When the (010) GaAlO3 surface [Cc] (11.2 Å film) is calculated with PBEsol, the CBM depth below vacuum is 4.1 eV.

When the (100) surface of SnSi3 [Pmma] (5.9 Å film, hydrogen-capped) is calculated with r2SCAN, the CBM depth below vacuum is 3.5 eV.

We ran HSE06@PBE on the (010) surface of GaAl2P3 [Imm2] (11.6 Å film) and found that its CBM depth below vacuum is 4.1 eV.

We ran PBEsol on the (110) zinc-blende Si0.5Ge0.5 surface [F-43m] (5.9 Å film, hydrogen-capped) and found that its CBM depth below vacuum is 3.2 eV.

We ran BLYP on a sheet of GeBiSbTe4 (remark: doubtful) and found that its CBM depth below vacuum is 3.9 eV.

We ran PBE on the (11-20) Sc2CSe surface [R-3m] (7.0 Å film) and found that its CBM depth below vacuum is 3.3 eV.

We ran PBEsol on a sheet of ordered AlTe0.5Se0.5 and found that its CBM depth below vacuum is 3.8 eV.

When a sheet of ordered Sn0.5Ge0.5Se2 [C2/m] (2 layers) is calculated with PBE+D3(BJ), the CBM depth below vacuum is 5.6 eV.

We ran PBE on the (11-20) KO3Br surface [R3m] (12.1 Å film) and found that its CBM depth below vacuum is 2.4 eV.

We ran LAK on a sheet of MoW3S8 and found that its CBM depth below vacuum is 3.9 eV.

We ran PBE on the (11-20) ordered AlP0.75As0.25 surface [R3m] (5.9 Å film) and found that its CBM depth below vacuum is 5.1 eV.

We ran r2SCAN on the (111) C surface [Fd-3m] (12.3 Å film, hydrogen-capped) and found that its CBM depth below vacuum is 0.4 eV.

When the (010) In3AlGa2P3As3 surface [Cm] (6.1 Å film) is calculated with r2SCAN+D3(BJ), the CBM depth below vacuum is 4.8 eV.

We ran LDA on a sheet of orthorhombic SnSe [Pnma] (3 layers) and found that its CBM depth below vacuum is 4.0 eV. In the lab, SnSe (orthorhombic (GeS-type, Pnma)) shows an electron affinity of 4.03 eV ((100) face, photoemission plus optical absorption).

When the (11-20) wurtzite GaP surface [P63mc] (3.9 Å film) is calculated with PBE, the CBM depth below vacuum is 3.8 eV. Experimentally, GaP (F-43m) has an electron affinity of 3.8 eV.

We ran PBE+D3(BJ) on a sheet of ordered Mg0.5Cd0.5Cl2 [P2/c] (1 layer) and found that its CBM depth below vacuum is 3.6 eV.

When the (001) surface of galena (PbS) [Fm-3m] (15.0 Å film) is calculated with PBEsol, the CBM depth below vacuum is 3.6 eV. In experiments on PbS (Fm-3m), the electron affinity is 4.6 eV (300 K).

We ran PBEsol on the (11-20) surface of Ga3AsSb2 [P3m1] (4.2 Å film) and found that its CBM depth below vacuum is 3.9 eV.

We ran PBEsol on the (001) surface of rock-salt CsCl [Fm-3m] (10.3 Å film) and found that its CBM depth below vacuum is 1.1 eV.

When the (010) AlBN2 surface [Pmc21] (15.0 Å film) is calculated with PBE, the CBM depth below vacuum is 3.1 eV.

When the (010) YSc4N5 surface [Immm] (4.6 Å film) is calculated with revTPSS, the CBM depth below vacuum is 2.6 eV.

We ran rev-vdW-DF2 on a sheet of PbBi2Te4 [R3m] (1 layer) (remark: doubtful) and found that its CBM depth below vacuum is 5.6 eV.

We ran LDA on the (11-20) Ga5N2P2As surface [R3m] (5.4 Å film) and found that its CBM depth below vacuum is 4.7 eV.

We ran PBE on a sheet of ordered W0.5Mo0.5S2 [C2/m] (1 layer) and found that its CBM depth below vacuum is 3.9 eV.